compound  space group  system  theory  remark  result  experiment
Pb3Sn3S4Se2  P3m1  -  MACE-MPA-0 (machine-learned potential)  -  atomic volume 27.1 Å^3/atom  -
TaNbO5  Immm  -  r2SCAN meta-GGA  -  unit-cell parameter a 3.839 Å; b 7.722 Å; unit-cell parameter c 13.07 Å; mass per unit volume 6.066 g/cc; average nearest-neighbor distance 1.931 Å  -
Cu2HgSiSeTe3  Cm  -  HSE03  -  calculated min. direct gap 0.616 eV  -
Ti2Fe2Ir2SnAl  P-4m2  ε_[110] = -2%, uniaxial  SCAN+rVV10  -  electronic DOS in a window of about ±0.2 eV centered on the Fermi energy 0.237 states/eV per atom; spin polarization P close to the Fermi level 93.97 %; largest local spin magnetic moment μ_spin 0.895 Bohr magnetons  -
Pd4AsN7  R3  -  r2SCAN meta-GGA  -  unit-cell parameter a 7.458 Å; unit-cell parameter c 9.075 Å; mass per unit volume 6.823 g/cc; average nearest-neighbor distance 1.611 Å  -
BaPdF5  Immm  -  DFT (PBEsol)  -  atomic volume 18.7 Å^3/atom  -
LaRhAl4Si2  P4/mmm  -  r²SCAN+SOC  -  atomic volume 18.1 Å^3/atom  -
ordered Mg0.25Cd0.25Hg0.5Se  P3m1  -3% biaxial strain parallel to (0001)  r2SCAN meta-GGA  -  E_strained − E_unstrained 13.72 meV/atom; mean in-plane stress (negative in compression) -2.526 GPa  -
ZrMo6P4  P-6m2  -  SevenNet-0 (machine-learned potential)  without LO-TO splitting  highest Γ-point phonon frequency 349 cm⁻¹  -
MnIr4CuGa2  P4/mmm  -  PET-OMat-S (machine-learned potential)  not the ground state; without LO-TO splitting  highest Γ-point phonon frequency 267 cm⁻¹  -
Cu2ZnSiS2Se2  Fmm2  at 8 GPa  HSE06 hybrid DFT  -  calculated min. direct gap 2.377 eV; orientationally averaged effective hole mass (harmonic average) 0.462 m₀  -
titania (TiO2)  Fd-3m  -  DFT-LDA  -  calculated min. direct gap 3.309 eV  TiO2 (anatase, I41/amd): smallest direct gap 3.98 eV (experiment quoted from earlier work)